CrNiF5 (space group C2/c, #15) by PBE+U -> formation energy per atom -2.7 eV atom⁻¹
MoHfO5 (space group I4mm, #107) by DFT (PBE) -> formation energy per atom -2.4 eV atom⁻¹
ZnAu5Pt6 (space group P-6m2, #187) by DFT (PBEsol) -> formation energy per atom 0.0 eV atom⁻¹
ordered PbSe0.5Te0.5 (space group R-3m, #166) by DFT (PBE) -> formation energy per atom -0.5 eV atom⁻¹
Mo3Zr3Si2 (space group R32, #155) by DFT (PBE) (remark: doubtful: it includes the strain energy of another functional's geometry) -> formation energy per atom -0.3 eV atom⁻¹
Al5Mo3 (space group Pmmm, #47) by MACE-MPA-0 (machine-learned potential) (remark: doubtful: it relaxed to a cell whose proportions differ from the given one's by over 8%) -> formation energy per atom -0.1 eV atom⁻¹
Bi2O2Te (space group R3m, #160) by PW91 (remark: doubtful: it includes the strain energy of another functional's geometry) -> formation energy per atom -0.6 eV atom⁻¹
ordered W0.5Mo0.5N (space group P-3m1, #164) by DFT (PBEsol) -> formation energy per atom -0.5 eV atom⁻¹
SbNbSe4 (space group Cmmm, #65) by RPBE (remark: doubtful: it includes the strain energy of another functional's geometry) -> formation energy per atom -0.3 eV atom⁻¹
MnPr3Si2 (space group Pnma, #62) by DFT (PBE) -> formation energy per atom -0.5 eV atom⁻¹
PbSi2CGe2 (space group Cm, #8) by DFT (PBE) -> formation energy per atom 0.3 eV atom⁻¹
ordered In0.5Al0.5Bi (space group F-43m, #216) by DFT (PBEsol) -> formation energy per atom 0.1 eV atom⁻¹
NiCo3Fe2 (space group P3m1, #156) by DFT (LDA) (remark: doubtful: it includes the strain energy of another functional's geometry) -> formation energy per atom 0.1 eV atom⁻¹
PtRb2F6 (space group P-3m1, #164) by RPBE (remark: doubtful: it includes the strain energy of another functional's geometry) -> formation energy per atom -2.1 eV atom⁻¹
fluorite-type CuAl2, relaxed from I4/mmm by DFT (LDA) -> formation energy per atom -0.2 eV atom⁻¹; vs lab value: CuAl2 (I4/mcm): formation enthalpy -9.75 kcal/mol (298 K)
InScMn2O6 (space group P-3m1), spins ferromagnetic by DFT (PBE) (remark: doubtful: it includes the strain energy of another functional's geometry) -> formation energy per atom -2.1 eV atom⁻¹
ZnSO4 (space group Pnma, #62) by DFT (PBE) -> formation energy per atom -1.4 eV atom⁻¹; vs lab value: formation enthalpy -983 kJ/mol (powder, standard thermochemical table)
ReMoS4 (space group P-6m2, #187) by DFT (PBE) (remark: doubtful: it includes the strain energy of another functional's geometry) -> formation energy per atom -0.6 eV atom⁻¹
Fe3Mo5Zr4 (space group C2/m, #12) by PET-OMat-S (machine-learned potential) -> formation energy per atom -0.1 eV atom⁻¹
WTa2CN2 (space group Pm, #6) by DFT (LDA) (remark: doubtful: it includes the strain energy of another functional's geometry) -> formation energy per atom -0.9 eV atom⁻¹
ordered ZrSe0.5Te1.5 (space group P3m1, #156) by DFT (r2SCAN) (remark: doubtful: it includes the strain energy of another functional's geometry) -> formation energy per atom -1.0 eV atom⁻¹
B2NP (space group R3m, #160) by DFT (PBEsol) -> formation energy per atom -0.4 eV atom⁻¹
Ca2Si (space group Fm-3m, #225) by BLYP+D3(BJ) -> formation energy per atom -0.6 eV atom⁻¹; vs lab value: Ca2Si (Pnma): formation enthalpy -168 kJ/mol (powder, 298 K, Knudsen effusion mass spectrometry and microbalance)
La2YAlO6 (space group P4/mmm) by DFT (LDA) (remark: doubtful: it includes the strain energy of another functional's geometry) -> formation energy per atom -3.5 eV atom⁻¹
MoTaS2Se2 (space group P3m1, #156) by r2SCAN+rVV10 (remark: doubtful: it includes the strain energy of another functional's geometry) -> formation energy per atom -1.0 eV atom⁻¹
NbTa2TiO8 (space group Imm2, #44) by DFT (r2SCAN) (remark: doubtful: it includes the strain energy of another functional's geometry) -> formation energy per atom -3.0 eV atom⁻¹
Hf3O8 (space group Cmmm, #65) by MACE-MPA-0 (machine-learned potential) -> formation energy per atom -2.6 eV atom⁻¹
ordered Ga0.875Al0.125As (space group Pm, #6) by DFT (PBEsol) -> formation energy per atom -0.3 eV atom⁻¹
Hg3P2 (space group Ia-3, #206) by r2SCAN+D4+SOC (remark: doubtful: it includes the strain energy of another functional's geometry) -> formation energy per atom 0.2 eV atom⁻¹
TlCr3Te3 (space group P63/m, #176) by DFT (LDA) -> formation energy per atom -0.2 eV atom⁻¹
Mn4MgS6 (space group R-3, #148) by PET-OMat-S (machine-learned potential) -> formation energy per atom -0.7 eV atom⁻¹
Ag3FBr2 (space group P-3m1, #164) by DFT (PBE) -> formation energy per atom -0.6 eV atom⁻¹